First-principles data

Rb6K12Tm5AuV12O48 (C2/m) / r2SCAN (remark: 4f moments left out) / total magnetic moment per atom: 0.00 μB per atom
Cu4CdZnGe2O8 (P2/c) / r2SCAN / B_0: 150 GPa
InPS4 (I-4) / HSE06 / calculated band gap: 3.46 eV [observed: band gap = 3.44 eV]
Bi2O3 (Fd-3m) / r2SCAN / calculated density: 8.53 g/cm^3 / crystal binding energy relative to isolated atoms: 3.83 eV atom⁻¹ [observed: Bi2O3 (P21/c): cohesive energy = 1735.6 kJ/mol (298.15 K, enthalpy of atomisation at 298 K); Bi2O3 (α (bismite), P21/c): density = 9.37 g/cm³ (calculated from unit cell, X-ray density)]